Calculated properties

LDA gives W2CoNi in Pmmm a cell volume per atom of 12.6 Å3/atom.

r2SCAN+D3(BJ)-ATM gives a sheet of H2Al2SO3 (remark: doubtful: the cell and its end members may not have kept one structure) an enthalpy of mixing from the two-dimensional end members HAlO2 and HAlS2 of the same structure type of 25.27 meV atom⁻¹.

MACE-MPA-0 (machine-learned potential) predicts that orthorhombic PdSi has a cell volume per atom of 14.7 Å3/atom. As measured, it has a volume of 14.65 Å³/atom (diffraction).

PBEsol gives the (10-10) face of wurtzite BP in P6_3mc, hexagonal (16.5 Å thick film) an ionisation energy of 4.88 eV.